Computed values

At the r2SCAN level, NiSn3O2F10 (C2/m) shows a maximum site-projected spin moment of 1.810 μB.

At the PBEsol level, YbSnWO6 (P4mm) shows a theoretical density of 7.870 g/cm³, an average nearest-neighbor distance ⟨d_NN⟩ of 1.992 Å, a length of lattice vector a of 3.880 Å and a ⟨d_NN⟩ (Sn site, 6-fold coordination) of 2.056 Å.

According to PBEsol, HfZrSi2O8 (Pmm2) (lattice fixed to that of HfZrTi2O8) has an average nearest-neighbor distance ⟨d_NN⟩ of 2.022 Å and a ⟨d_NN⟩ (Si site, 8-fold coordination) of 2.070 Å.

At the PBE level, FeCo2Ni3 (C2/m) (remark: doubtful: it includes the strain energy of another functional's geometry) shows an E_form of -0.01 eV/atom.

At the PBE level, LiPbN (P4_2/mmc) shows a second-order elastic constant C33 of 108.6 GPa and a second-order elastic constant C44 of 2.43 GPa.

At the LDA level, AgInAsCl (I212121) (remark: doubtful: it includes the strain energy of another functional's geometry) shows an E_form of -0.27 eV/atom.

At the PBEsol level, a free-standing 2D crystal of rhodium(IV) oxide (biaxial strain ε_∥ = +2%) (remark: without LO-TO splitting) shows an ω_max(Γ) of 531 cm⁻¹.

At the PBE level, hcp Mg (P63/mmc) shows a basal-plane ρλ of 9.928 10⁻¹⁶ Ω m² and a ρ × λ parallel to the c axis of 8.858 10⁻¹⁶ Ω m².

According to r²SCAN+D3(BJ), W2SSe2Te (Cm) ([001]–[010] shear strain: +2.4%) has an average nearest-neighbor distance ⟨d_NN⟩ of 2.496 Å, a shortest S nearest-neighbour distance of 2.409 Å and a longest S–X distance (X = first-shell neighbor) of 2.431 Å.

According to r2SCAN, fluorite-type ScH2 (Fm-3m) has a frequency of the lowest Γ-point optical mode (negative values denote imaginary frequencies) of 997.1 cm⁻¹.

According to PBEsol, CaGeCS (Pmm2) has an E_form of -0.09 eV/atom.

According to PBE+D3(BJ), GaAlNAs (R3m) (+0.5% [0001] uniaxial strain) has a DOS within ~0.2 eV of E_F of 0.158 states/eV per atom and an average v_F of 4.906 10⁵ m/s.

According to PBEsol, Sn3SiGe4 (Cm) (-1.5% [010] uniaxial strain) has a DOS within ~0.2 eV of E_F of 0.122 states/eV per atom, an energy relative to the unstrained structure of 1.440 meV/atom and a uniaxial stress (tension positive) of -1.058 GPa.

According to PBEsol, GaBN2 (R3m) (at 20 gigapascals) has a volume of 8.0 Å^3/atom.

According to LDA, Mo2S3Se (P-3m1) (remark: doubtful: it includes the strain energy of another functional's geometry) has an E_form of -0.99 eV/atom.

According to SevenNet-l3i5 (machine-learned potential), Be4ReGa (F-43m) (+1% [111] uniaxial strain) has a volume of 10.0 Å^3/atom.

At the PBEsol level, Sr3Al2Sn2 (Immm) shows a calculated energy band gap of 0.00 eV.

At the PBE0 level, CuGaW2O8 (C2/c) (+2% (100) biaxial strain) shows a calculated direct band gap of 2.651 eV.

According to PET-OMAD-S (machine-learned potential), LuAlP2 (P3m1) has a frequency of the lowest Γ-point optical mode (negative values denote imaginary frequencies) of 50.27 cm⁻¹.

According to GFN1-xTB (tight binding), SnGeSi6 (R3m) ((0001)-plane biaxial strain: +3.6%, cell clamped out of plane) (remark: without LO-TO splitting) has an ω_max(Γ) of 404 cm⁻¹.

At the PET-OMAD-S (machine-learned potential) level, NbWO4 (Cmmm) shows a frequency of the lowest Γ-point optical mode (negative values denote imaginary frequencies) of 129.2 cm⁻¹.

At the rigid-ion Morse (force field) level, cubic perovskite barium metatitanate (+1.6% (001) biaxial strain) shows a volume of 13.0 Å^3/atom. Measurements on unstrained BaTiO3 (Pm-3m) find a volume of 12.86 Å³/atom (diffraction).

At the PBE level, KLiTa2O6 (Pmm2) shows a static dielectric constant ε_0 of 50.5.

At the Tersoff (force field) level, GeSi7 (P-43m) (-2% [111] uniaxial strain) (remark: without LO-TO splitting) shows an ω_max(Γ) of 542 cm⁻¹.